Crystal; Space group; System; Method; Remark; Result; expt.
1T-HfSe2; P-3m1; +3% biaxial strain in the (0001) plane, other dimensions held; rev-vdW-DF2; -; "reciprocal of the direction-averaged inverse hole effective mass 0.545 m_0; E_strain 19.45 meV atom⁻¹; mean biaxial stress (tension positive) 3.852 GPa"; -
tetragonal Fe₂MnNi₉; P4/mmm, tetragonal; (001) biaxial strain, ε = +0.8%; MEAM (force field); -; "E_strain 1.149 meV atom⁻¹; mean biaxial stress (tension positive) 2.022 GPa"; -
rhombohedral Cu₃GaO₃; R32, rhombohedral; -; PBEsol; -; electronic density of states near the Fermi level (within about 0.2 eV) 0.781 states/eV per atom; -
Bi5SbTe9; -; sheet, -1% biaxial strain in its plane; PBEsol+D3(BJ); -; electron band mass 0.10 m_0; -
trigonal SiSn₇; P3m1, trigonal; -; PBE0; doubtful; calculated E_g 0.17 eV; -
cubic Ag₃Pt; Pm-3m, cubic; -; AM05; doubtful; electronic density of states near the Fermi level (within about 0.2 eV) 0.288 states/eV per atom; -
trigonal Cd₃SSe₅Zn₃; P3m1, trigonal; -; PBEsol; -; electron band mass 0.08 m_0; -
orthorhombic Si₄TaWZr₂; Pmmm, orthorhombic; -; PBEsol; -; electronic density of states near the Fermi level (within about 0.2 eV) 0.571 states/eV per atom; -
CsCl-type YZn; -; (111) biaxial strain, ε = +2%; LDA; -; "electronic density of states near the Fermi level (within about 0.2 eV) 1.159 states/eV per atom; average electron speed at the Fermi level 2.829 10⁵ m/s; E_strain 7.211 meV atom⁻¹; mean biaxial stress (tension positive) 2.774 GPa"; -
monoclinic Ge₂HfO₈Zr; Cm, monoclinic; lattice fixed to that of HfZrTi₂O₈; PBE; -; "nearest-neighbor distance averaged over all atoms 1.964 angstrom; mean bond length between the Ge site and its 6 nearest neighbours 1.972 angstrom"; -
cubic O₃PbTi; -; 12 GPa; PBEsol; -; volume 11.4 A^3/atom; O3PbTi (P4mm) at ambient pressure: volume = 12.67 Å³/atom (158 K, diffraction)
tetragonal O₄SiSn; I4₁md, tetragonal; lattice fixed to that of SiGeO₄; HSE06+D3(BJ)-ATM; -; calculated E_g 6.36 eV; -
tetragonal Ga₂InN₃; I-4m2, tetragonal; (001) biaxial strain, ε = -2%; HSE06@PBE; -; calculated direct band gap 1.824 eV; -
monoclinic CoGeNiSi; P2₁, monoclinic; (010) biaxial strain, ε = -0.5%; SevenNet-0 (machine-learned potential); -; volume 11.8 A^3/atom; -
tetragonal AlC₂GaY₆; P4/mmm, tetragonal; -; PET-OMat-S (machine-learned potential); -; compression modulus 77 GPa; -
hexagonal N₈Si₃Zr₃; P-6, hexagonal; -; PET-OMAD-S+D3(BJ) (machine-learned potential); -; "c44 13.12 GPa; ν_H 0.386"; -